Calculated properties

Compound, Symmetry, System, Theory, Result, experimental value
lithium gallium sulfide LiGaS2, I-42d, (110) surface, r2SCAN+rVV10, specific surface energy 0.69 J m-2, -
yttrium scandium nitride YScN2, R-3m, -, an optimally tuned hybrid with spin-orbit coupling, calculated band gap 0.73 eV, -
NaGaTe2, I4/mcm, -, "the study of doping limits (r2SCAN, against HSE06's band edges)", n-type doping limit below the conduction band minimum 0.079 eV; p-type doping limit above the VBM -0.13 eV, -
CaHf(BO3)2, R-3, -, r²SCAN, formation energy from the elements -3.21 eV per atom, -
barium lanthanum oxide Ba2La2O5, Pnma, -, HSE06, calculated E_g^dir 3.94 eV; calculated E_gap with SO coupling 3.82 eV; density ρ 5.64 g/cm³; formation energy with respect to competing phases 56 meV atom⁻¹, -
AlB2-type TaB2, P6/mmm, "(0001) surface, slab: large", r²SCAN, ΔE_F* (r2SCAN) -1.693 eV, -
AsCuGeSe, Pca2_1, carriers: holes, "HSE06 with spin-orbit coupling where it matters, averaged at 300 K, over all directions", average hole effective mass (HSE06) 0.42 m₀, -
Sc6SbSe4, Cmcm, -, r2SCAN+rVV10, atomic volume 21.2 Å³/atom, -
Sc5SiTe4, R-3m, -, r2SCAN+rVV10, atomic volume 24.4 Å³/atom, -
orthorhombic Bi2O5Si, Cmc2_1, -, "r2SCAN, of the electrons alone, at long wavelengths", birefringence 0.142; RI 2.135, -
potassium zinc sulfide K2ZnS2, Ibam, -, r²SCAN, calculated band gap 3.29 eV, "band gap = 3.9 eV (powder, diffuse reflectance)"
intermetallic SrLaGa4, P6/mmm, -, revTPSS, atomic volume 24.2 Å³/atom, -